Computed values

Formula	Space group	System	Theory	Remark	Result	measured
LaNi2PN	Cmcm	-	PBEsol	-	bulk modulus B0 172 GPa	-
intermetallic MgZr3Ti2	No. 123	-	HSE06	-	single-crystal elastic constant C33 141.7 GPa; single-crystal elastic constant C44 55.39 GPa; Poisson's ratio from the Hill-averaged bulk and shear moduli 0.256; longitudinal wave velocity of the polycrystalline aggregate 5.397 km s⁻¹; polycrystalline shear wave velocity 3.090 km s⁻¹; Debye temperature ΘD from the average sound velocity 368.9 K	-
SnSiC	No. 8	-	PBEsol	-	volume per atom 16.6 A^3/atom	-
lutetium scandium oxide (LuScO2)	No. 166	-	SevenNet-l3i5 (machine-learned potential)	-	single-crystal elastic constant C44 38.01 GPa; Poisson's ratio from the Hill-averaged bulk and shear moduli 0.308; longitudinal wave velocity of the polycrystalline aggregate 4.896 km s⁻¹; polycrystalline shear wave velocity 2.581 km s⁻¹; Debye temperature ΘD from the average sound velocity 340.0 K	-
Hg2Zn2Se3Te	No. 8	-	HSE06	-	calculated band-gap energy 0.73 eV	-
intermetallic Ta2CoRh3	No. 2	-	PBEsol	-	length of lattice vector a 3.840 Å; cell length b 4.709 Å; c-axis lattice parameter 5.355 Å; ρ_calc 14.16 g/cm³; average nearest-neighbor distance ⟨dNN⟩ 2.615 Å; average bond length from Rh to its 12 closest atoms 2.726 Å	-
Ta2HfSi3C6	No. 156	-	MACE-MPA-0 (machine-learned potential)	-	volume per atom 12.7 A^3/atom	-
InSi2HS	No. 156	-	r2SCAN+rVV10	-	me* 0.28 m_e	-
scandium cadmium aluminum oxide (ScCd3AlO6)	No. 160	-	PBEsol	doubtful	ε(0) 15.3	-
indium aluminum antimonide (InAlSb2)	No. 160	-	HSE06	-	volume per atom 32.1 A^3/atom	-
CsRbLi2Hg2Te4	No. 35	-	PBEsol	-	lowest q = 0 optical phonon frequency ν_opt (minus sign if imaginary) 14.70 1/cm; direction-averaged optical dielectric constant 6.013; zero-frequency electronic refractive index (directional average) 2.452	-
MoPt2-type VPt2	Immm	-1.5% biaxial strain in the (010) plane	rev-vdW-DF2	-	volume per atom 14.3 A^3/atom	unstrained VPt2 (Immm): volume 14.39 Å³/atom (diffraction)
PbSTe	No. 186	-	HSE06	doubtful: it includes the strain energy of another functional's geometry	heat of formation 0.13 eV atom⁻¹	-
Cs2NaAt3	P-3m1	-	HSE06	-	volume per atom 53.7 A^3/atom	-
lanthanum nickel oxide (LaNiO4)	No. 2	under uniaxial strain of +2% in the [001] direction	HSE06	-	net magnetization 0.17 Bohr magnetons per atom	-
Ruddlesden–Popper NaLaTiO4	-	-	PBEsol	-	volume per atom 13.1 A^3/atom	-
barium platinum nitride (Ba3PtN)	No. 221	-	vdW-DF-cx	-	density of states N(E) averaged over approximately EF ± 0.2 eV 0.574 states/eV per atom	-
Au5Cu	P-62m	on the lattice of Au5Ag	r2SCAN+SOC	-	density of states N(E) averaged over approximately EF ± 0.2 eV 0.304 states/eV per atom	-
Cd2AsBr	No. 122	-	r2SCAN	-	lowest q = 0 optical phonon frequency ν_opt (minus sign if imaginary) 28.59 1/cm	-
MgCu2SiS2TeSe	No. 1	-	r2SCAN	-	ε(0) 9.4	-
intermetallic Sc3Pd2Ni	No. 123	under uniaxial strain of -2% in the [110] direction	HSE06	without LO-TO splitting	highest phonon wavenumber at q = 0 (without LO–TO splitting) 263 1/cm	-
cesium gold bromide (Cs2AuBr)	No. 166	-	vdW-DF2	-	single-crystal elastic constant C33 14.47 GPa; single-crystal elastic constant C44 9.33 GPa; Poisson's ratio from the Hill-averaged bulk and shear moduli 0.300; longitudinal wave velocity of the polycrystalline aggregate 2.018 km s⁻¹; polycrystalline shear wave velocity 1.078 km s⁻¹; Debye temperature ΘD from the average sound velocity 96.36 K	-
ferroelectric LiNbO3	R3c	+2.4% uniaxial strain along [0001]	PET-OMat-S (machine-learned potential)	-	Tr(κL)/3 at 300 K 3.134 W/(m·K); in-plane (⊥ c) lattice thermal conductivity at 300 K 2.885 W/(m·K); κL along the c axis at 300 K 3.631 W/(m·K); average lattice thermal conductivity of the isotopically pure crystal at 300 K 3.137 W/(m·K)	unstrained LiNbO3 (R3c): thermal conductivity 4.6 W/(m K), thermal conductivity 4.5 W/(m K) (single crystal, in the basal plane, 300 K), thermal conductivity 4.4 W/(m K) (single crystal, along c, 300 K)
yttrium copper selenide (YCuSe2)	No. 166	-	HSE06	-	lowest q = 0 optical phonon frequency ν_opt (minus sign if imaginary) 62.61 1/cm	-